Simulation summary

According to DFT (r2SCAN), monoclinic Sc8Rh4Co2NiPd (#10) has an atomic volume of 16.3 A^3/atom.
In the lab, Mo3Si (Pm-3n) shows a volume of 14.64 Å³/atom (diffraction). According to MS2, A15 trimolybdenum silicide (#223) has an atomic volume of 14.5 A^3/atom.
According to SevenNet-0 (machine-learned potential), orthorhombic FePt6 (#71) (remark: doubtful: it relaxed to a cell whose proportions differ from the given one's by over 8%) has an atomic volume of 15.0 A^3/atom.
According to SevenNet-l3i5 (machine-learned potential), monoclinic Ga3PAs2 (#12) has an atomic volume of 18.6 A^3/atom.
At the DFT (r2SCAN) level, tetragonal Ag2InGaTe4 (#121) shows an atomic volume of 32.3 A^3/atom.
Measurements on CaF2 (Fm-3m) find a volume of 13.59 Å³/atom (diffraction). According to SevenNet-l3i5 (machine-learned potential), fluorite calcium difluoride has an atomic volume of 14.0 A^3/atom.
Experiment gives Ga (Cmcm) a volume of 18.63 Å³/atom (220 K, diffraction). At the DFT (r2SCAN) level, body-centered tetragonal elemental gallium shows an atomic volume of 17.8 A^3/atom.
At the MACE-MPA-0 (machine-learned potential) level, K3Mg2ZnAs3O12 (C2) shows an atomic volume of 18.2 A^3/atom.
According to DFT (r2SCAN), RhNi2Si3 (P4/mmm) has an atomic volume of 11.6 A^3/atom.
At the DFT (r2SCAN) level, tetragonal Mn3FeNi2 (#123) (remark: doubtful: it relaxed to a cell whose proportions differ from the given one's by over 8%) shows an atomic volume of 12.6 A^3/atom.
According to PET-OMat-S (machine-learned potential), Au3AgBi2In2 (Pmmm) has an atomic volume of 23.0 A^3/atom.
At the vdW-DF2 level, monoclinic ordered Al1.5Ga0.5S3 (#8) shows an atomic volume of 25.7 A^3/atom.
Experimentally, CdGeO3 (C2/c) has a volume of 13.41 Å³/atom (diffraction). According to SevenNet-l3i5+D3(BJ) (machine-learned potential), rhombohedral cadmium metagermanate (#167) has an atomic volume of 10.6 A^3/atom.
According to DFT-PBEsol, tetragonal ordered TiIn0.5Ga0.5 (#123) has an atomic volume of 16.8 A^3/atom.
According to MS0, hexagonal molybdenum monoarsenide (#187) has an atomic volume of 15.8 A^3/atom.
Measurements on BaNiO2 (Cmcm) find a volume of 15.66 Å³/atom (diffraction). At the DFT (r2SCAN) level, orthorhombic BaNiO2 (#63) shows an atomic volume of 15.7 A^3/atom.